{"compound": "antifluorite Mg2Sn", "space_group": "Fm-3m", "system": "at 2 GPa", "method": "DFT (r2SCAN)", "remark": "without LO-TO splitting", "highest Γ-point phonon frequency [cm^-1]": 238, "experiment": "Mg2Sn (antifluorite, Fm-3m) at ambient pressure: highest zone-centre phonon = 221 cm⁻¹ (ceramic, 300 K, Raman spectroscopy)"}